Computed values

cubic FeIrPdGa (F$\bar{4}$3m) / r2SCAN (remark: doubtful) / total magnetic moment per atom 0.96 μB per atom
tetragonal NbCo$_{3}$Zn$_{2}$ (P4/mmm) / r2SCAN / total magnetic moment per atom 0.67 μB per atom
tetragonal FeNiCu$_{2}$ (I$\bar{4}$m2) / r2SCAN / total magnetic moment per atom 0.97 μB per atom
trigonal CdCr$_{2}$Si$_{2}$O$_{8}$ (P$\bar{3}$c1) / PBE+U / total magnetic moment per atom 0.00 μB per atom
tetragonal CrGeO$_{4}$ (P$\bar{4}$2$_{1}$m) / PBEsol+SOC / total magnetic moment per atom 0.33 μB per atom
Fe2CoCuB4 (Imm2) / AM05 / total magnetic moment per atom 0.18 μB per atom
trigonal Zr$_{2}$PdMn$_{3}$Al$_{2}$ (P3m1) / HSE06 / total magnetic moment per atom 1.32 μB per atom
Fe4CoAl2 (R-3m) / PBEsol / total magnetic moment per atom 1.08 μB per atom
HoFe3Au2 (P6/mmm, No. 191), lattice fixed to that of HoFe3Cu2 / PBEsol+SOC / total magnetic moment per atom 1.56 μB per atom
monoclinic MnCu$_{3}$Fe$_{6}$Al$_{6}$ (C2), ε$_{biax}$ = -1% in the (010) plane / PBEsol / total magnetic moment per atom 0.19 μB per atom
tetragonal VCo$_{6}$Ge (P4/mmm), ε$_{biax}$ = -1% in the (001) plane / PBEsol / total magnetic moment per atom 0.56 μB per atom
trigonal Co$_{6}$PtGe$_{4}$ (P3m1) / r2SCAN / total magnetic moment per atom 0.60 μB per atom
cubic CrRh$_{3}$ (Pm$\bar{3}$m) / MN15-L (remark: doubtful) / total magnetic moment per atom 0.53 μB per atom
triclinic C$_{14}$H$_{8}$CuN$_{6}$O$_{2}$ (P$\bar{1}$), pressure: 3 GPa / SOGGA11 / total magnetic moment per atom 0.03 μB per atom
tetragonal FeCo$_{2}$Ge (P4/mmm) / PBEsol / total magnetic moment per atom 1.31 μB per atom; vs measured: FeCo2Ge (Fm-3m): saturation moment per atom 1.498 μB (polycrystal, saturation magnetization)
rhombohedral Fe$_{3}$CoSi$_{4}$ (R3), +3.6% biaxial (0001) strain at constant perpendicular cell length / OFR2 / total magnetic moment per atom 0.38 μB per atom
Ni5Ag3 (Cmmm) / HSE12s (remark: doubtful: it relaxed to a cell whose proportions differ from the given one's by over 8%) / total magnetic moment per atom 0.65 μB per atom
trigonal Ta$_{3}$Co$_{3}$Cu$_{4}$ (P3m1) / PBEsol / total magnetic moment per atom 0.46 μB per atom
tetragonal Hf$_{2}$Fe$_{2}$In (P4/mbm), at the lattice parameters of Ti$_{2}$Fe$_{2}$In / PBEsol / total magnetic moment per atom 0.44 μB per atom
orthorhombic PtPd$_{5}$Ni$_{6}$ (Pmm2) / PBEsol (remark: doubtful) / total magnetic moment per atom 0.51 μB per atom
orthorhombic USSe (Pnma), +1% strain applied along the [100] axis / rVV10 / total magnetic moment per atom 0.67 μB per atom; vs measured: unstrained USSe (Pnma): saturation moment per atom 0.3633 μB (2 K, SQUID magnetometry)
LaMn7O12 (Im-3) / PBEsol / total magnetic moment per atom 1.37 μB per atom; vs measured: LaMn7O12 (C2/m): net moment 0.2 μB/atom (a remanent moment, at a low temperature, by magnetisation measurements, on a polycrystal)
trigonal TiMoReS$_{6}$ (P3m1) / HISS / total magnetic moment per atom 0.06 μB per atom
cubic K$_{2}$ReCl$_{6}$, +1.5% strain applied along the [001] axis / PBEsol+SOC (remark: not the ground state) / total magnetic moment per atom 0.32 μB per atom